First-principles data

Calculations on Ni9Hf2Mg (space group P4/mmm, #123) (+2.4% (001) biaxial strain) with PET-OMat-S (machine-learned potential) yield a V/N of 13 Å3/atom. Calculations on AlBi2MnO6 (space group R3, #146) with DFT (PBEsol) yield an electronic density of states near the Fermi level (within about 0.2 eV) of 0.306 states/eV per atom, an electron spin polarization in an energy window around EF of 100 % and a maximum local spin moment of 3.342 μ_B. With hybrid DFT (HSE06), we obtain for CsCl-type strontium monoxide (pressure: 20 GPa) a V/N of 13 Å3/atom. Measurements on SrO (Fm-3m) at ambient pressure find a volume of 17.18 Å³/atom (diffraction). With DFT (r2SCAN), we obtain for AlGa6N6Sb (space group R3m, #160) an electronic density of states near the Fermi level (within about 0.4 eV) of 0.086 states/eV per atom. Calculations on Sn3AlNiCe (space group Cmcm, #63) with optB88-vdW+SOC yield an electronic density of states near the Fermi level (within about 0.4 eV) of 1.309 states/eV per atom. With r²SCAN+D3(BJ), we obtain for SiClF3 (silicon chloride trifluoride) (space group Cmc2_1, #36) (pressure: 3 GPa) a V/N of 15 Å3/atom. Calculations on Tl2PbCaSe2Cl2 (space group R3m, #160) with r²SCAN+rVV10 yield a calculated energy band gap of 1.4 eV. Calculations on Y5As4Te (space group Immm) with DFT (r2SCAN) yield an electronic density of states near the Fermi level (within about 0.2 eV) of 0.185 states/eV per atom. With MACE-MPA-0 (machine-learned potential), we obtain for CaMgY2O8 (space group Cm) a heat of formation of -2.5 eV/atom. Calculations on Bi3O4Cl (space group P4/mmm, #123) with hybrid DFT (HSE06) yield a calculated energy band gap of 2.0 eV. Experiment gives Bi3O4Cl (C2/c) an optical gap of 2.79 eV (powder, indirect). Calculations on Ti5Mo2 (space group I4/mmm) with OFR2 yield an electronic density of states near the Fermi level (within about 0.2 eV) of 1.590 states/eV per atom. With r²SCAN+D3(BJ), we obtain for CuInI4 (space group C2/m) (at 8 GPa) a V/N of 27 Å3/atom. Calculations on YGe3 (space group I4/mmm, #139) with AM05 yield an electronic density of states near the Fermi level (within about 0.4 eV) of 0.426 states/eV per atom. With DFT (PBEsol), we obtain for PdRuHf2P2 (space group I-42d, #122) a heat of formation of -0.8 eV/atom. With HISS, we obtain for IrMnZrGe (space group F-43m, #216) a lowest q = 0 optical phonon frequency ν_opt (minus sign if imaginary) of 173.5 1/cm. With DFT (PBEsol), we obtain for Cu2Ag3Co2 (space group C2/m, #12) a V/N of 14 Å3/atom. Calculations on ordered CoSi0.5Ge0.5 (space group P2_1, #4) with DFT (r2SCAN) yield an isotropic shear modulus μ (Hill approximation) of 106.2 GPa, an aggregate Young's modulus Y (VRH) of 272.4 GPa, a Poisson's ratio (Voigt–Reuss–Hill average) of 0.282, a polycrystalline P-wave velocity of 6.588 km s⁻¹, a transverse elastic wave velocity in the polycrystal of 3.629 km s⁻¹ and a Debye temperature from elastic constants of 537.4 K. Calculations on B7P2AsSb4 (space group R3m, #160) with PET-MAD-S 1.6 (machine-learned potential) yield an isotropic shear modulus μ (Hill approximation) of 99.42 GPa, an aggregate Young's modulus Y (VRH) of 235.7 GPa, an elastic stiffness constant C11 of 263.8 GPa, an elastic stiffness constant C12 of 63.52 GPa, an elastic stiffness constant C13 of 40.59 GPa and an elastic stiffness constant C33 of 308.1 GPa. Calculations on Ag2SrS2 (space group I4_1/amd, #141) (+1.5% [100] uniaxial strain) with DFT (r2SCAN) yield an electron effective mass m* of 0.28 m₀. With DFT (r2SCAN), we obtain for Ga3Y5N8 (space group C222, #21) (in the Sc5Ga3N8 lattice) (remark: doubtful) a hole effective mass (harmonic mean over directions) of 0.505 m₀. Calculations on Ru3Mn (space group Pmmn, #59) with DFT (r2SCAN) yield an electronic density of states near the Fermi level (within about 0.2 eV) of 0.878 states/eV per atom. With DFT (PBEsol), we obtain for Bi2RbCsO5 (space group P1, #1) (remark: doubtful) a hole effective mass (harmonic mean over directions) of 1.333 m₀. With hybrid DFT (HSE06), we obtain for ordered In0.6Ga0.4As (space group C2, #5) a calculated energy band gap of 0.7 eV. Calculations on ordered Mo0.75W0.25O3 (space group Cm, #8) ((001) biaxial strain, ε∥ = +3%, ε⊥ = 0) with rev-vdW-DF2 (remark: doubtful) yield a hole effective mass (harmonic mean over directions) of 1.937 m₀. With DFT (PBEsol), we obtain for Mg2Cd3S3Se2 (space group Imm2) a hole effective mass (harmonic mean over directions) of 0.431 m₀. With hybrid DFT (HSE06), we obtain for Ba2CoNaN (space group P4/mmm) an electronic density of states near the Fermi level (within about 0.2 eV) of 0.390 states/eV per atom, an isotropic shear modulus μ (Hill approximation) of 24.10 GPa, an aggregate Young's modulus Y (VRH) of 61.28 GPa, an elastic stiffness constant C11 of 79.39 GPa, an elastic stiffness constant C12 of 8.28 GPa and an elastic stiffness constant C13 of 16.40 GPa. With DFT (r2SCAN), we obtain for InAl3PAs3 (space group Pmm2) (-2.4% uniaxial strain along [001]) a V/N of 23 Å3/atom. Calculations on IrV8 (space group I4/mmm, #139) with PET-OMat-S (machine-learned potential) yield a V/N of 13 Å3/atom. With r²SCAN+rVV10, we obtain for Pd7Pt3Fe2 (space group C2/m, #12) a magnetization M of 0.8 μ_B/atom. With SevenNet-0 (machine-learned potential), we obtain for ZnCoLa (space group P-62m, #189) (remark: without LO-TO splitting) an ω_max(Γ) of 194 1/cm. Calculations on Ag3Cr (space group I4/mmm, #139) with DFT (r2SCAN) yield a transverse elastic wave velocity in the polycrystal of 1.971 km s⁻¹ and a Debye temperature from elastic constants of 256.1 K. With DFT (PBEsol), we obtain for Zr2HfC2 (space group Immm, #71) a V/N of 15 Å3/atom.